Simulation summary

Formula & Symmetry & Case & experimental value & Theory & Remark & Result \\
\hline
SnPdCu$_{2}$ & No. 225 & - & - & TPSS & - & electronic density of states near the Fermi level (within about 0.2 eV) 0.332 states/eV per atom; mean Fermi velocity ⟨v$_{F}$⟩ 9.763 10⁵ m/s \\
W$_{7}$Ta & No. 12 & - & - & DFT-PBEsol & - & electronic density of states near the Fermi level (within about 0.2 eV) 0.389 states/eV per atom \\
PdHfSe$_{4}$ & No. 10 & - & - & rev-vdW-DF2 & - & electronic density of states near the Fermi level (within about 0.2 eV) 0.273 states/eV per atom \\
PdPtSi$_{2}$ & No. 123 & - & - & DFT (LDA) & - & electronic density of states near the Fermi level (within about 0.2 eV) 0.376 states/eV per atom; mean Fermi velocity ⟨v$_{F}$⟩ 8.038 10⁵ m/s \\
Nb2PtNiSi2 & R-3m & on the lattice of Nb2CoNiSi2 & - & DFT-PBEsol & - & electronic density of states near the Fermi level (within about 0.2 eV) 0.684 states/eV per atom \\
ZnLa & No. 221 & on the lattice of YZn & - & DFT-PBEsol & - & electronic density of states near the Fermi level (within about 0.2 eV) 0.892 states/eV per atom; mean Fermi velocity ⟨v$_{F}$⟩ 5.175 10⁵ m/s; Hill shear modulus 28.22 GPa; Young's modulus (Voigt–Reuss–Hill average) 76.56 GPa; elastic tensor component C$_{11}$ 101.4 GPa; elastic tensor component C$_{12}$ 82.55 GPa \\
Ni$_{2}$CoSi$_{6}$ & No. 164 & +1% biaxial strain in the (0001) plane & - & DFT (LDA) & - & electronic density of states near the Fermi level (within about 0.2 eV) 0.206 states/eV per atom \\
Mo$_{7}$Ti & No. 12 & -1% uniaxial strain along [001] & - & DFT-r2SCAN & - & electronic density of states near the Fermi level (within about 0.2 eV) 0.473 states/eV per atom; uniaxial stress σ (positive in tension) -2.491 GPa \\
dhcp Al & P63/mmc & started as P63/mmc & Al (Fm-3m): shear modulus 26.1 GPa, Young's modulus 70 GPa (thin rod) & DFT-PBE & - & electronic density of states near the Fermi level (within about 0.2 eV) 0.411 states/eV per atom; mean Fermi velocity ⟨v$_{F}$⟩ 13.03 10⁵ m/s; Hill shear modulus 27.71 GPa; Young's modulus (Voigt–Reuss–Hill average) 74.27 GPa; energy relative to fcc 14.13 meV atom⁻¹ \\
Sn$_{2}$PdCu$_{3}$Ag$_{2}$ & No. 6 & - & - & DFT-r2SCAN & - & electronic density of states near the Fermi level (within about 0.2 eV) 0.272 states/eV per atom \\
GeSi$_{3}$C$_{3}$Sn & No. 6 & - & - & WC & - & electronic density of states near the Fermi level (within about 0.2 eV) 0.106 states/eV per atom \\
ZnCu & No. 166 & +0.75% biaxial strain in the (0001) plane & - & DFT-r2SCAN & - & electronic density of states near the Fermi level (within about 0.2 eV) 0.262 states/eV per atom \\
brezinaite (Cr3S4) & C2/m & - & ordered moment 2.3 μB (monoclinic, for Cr, neutron diffraction) & DFT-PBEsol & not the ground state & electronic density of states near the Fermi level (within about 0.2 eV) 0.402 states/eV per atom; degree of spin polarisation around E$_{F}$ 12.46 %; highest spin magnetic moment among all atomic sites 3.147 μB \\
PdPt$_{4}$ & No. 166 & - & - & WC & - & electronic density of states near the Fermi level (within about 0.2 eV) 1.884 states/eV per atom \\
CdAu & No. 194 & - & - & DFT-r2SCAN & - & electronic density of states near the Fermi level (within about 0.2 eV) 0.253 states/eV per atom; mean Fermi velocity ⟨v$_{F}$⟩ 11.75 10⁵ m/s \\
TiNbS$_{4}$ & No. 164 & on the lattice of NbSnS4 & - & r²SCAN+D3(BJ) & - & electronic density of states near the Fermi level (within about 0.2 eV) 0.471 states/eV per atom \\
Bi$_{3}$Au & No. 123 & at 2 GPa & - & r²SCAN+D3(BJ) & - & electronic density of states near the Fermi level (within about 0.2 eV) 0.429 states/eV per atom; mean Fermi velocity ⟨v$_{F}$⟩ 11.64 10⁵ m/s \\
BiBe$_{2}$Br & No. 156 & on the lattice of Be2BiI & - & RPBE+D3 & - & electronic density of states near the Fermi level (within about 0.2 eV) 0.108 states/eV per atom \\
Al$_{2}$Ce$_{2}$GeSi & No. 44 & -2% uniaxial strain along [001] & - & DFT-PBE & - & electronic density of states near the Fermi level (within about 0.2 eV) 2.237 states/eV per atom; degree of spin polarisation around E$_{F}$ 78.73 %; highest spin magnetic moment among all atomic sites 0.708 μB; strain energy per atom 3.692 meV atom⁻¹; uniaxial stress σ (positive in tension) -2.647 GPa \\
CSi$_{3}$ & No. 31 & - & - & DFT-PBE & doubtful & electronic density of states near the Fermi level (within about 0.2 eV) 0.100 states/eV per atom \\
Hg$_{2}$O & No. 224 & - & - & revPBE & doubtful & electronic density of states near the Fermi level (within about 0.2 eV) 0.231 states/eV per atom \\
GaInNSb & No. 26 & -2% uniaxial strain along [001] & - & DFT-r2SCAN & - & electronic density of states near the Fermi level (within about 0.2 eV) 0.097 states/eV per atom; strain energy per atom 3.386 meV atom⁻¹; uniaxial stress σ (positive in tension) -2.484 GPa \\
β-MnNi & - & - & - & DFT-PBE & - & electronic density of states near the Fermi level (within about 0.2 eV) 0.707 states/eV per atom; mean Fermi velocity ⟨v$_{F}$⟩ 3.918 10⁵ m/s; degree of spin polarisation around E$_{F}$ -48.23 %; highest spin magnetic moment among all atomic sites 3.861 μB \\
MoTiN$_{2}$ & No. 166 & - & - & DFT-r2SCAN & - & electronic density of states near the Fermi level (within about 0.2 eV) 0.513 states/eV per atom; mean Fermi velocity ⟨v$_{F}$⟩ 5.379 10⁵ m/s \\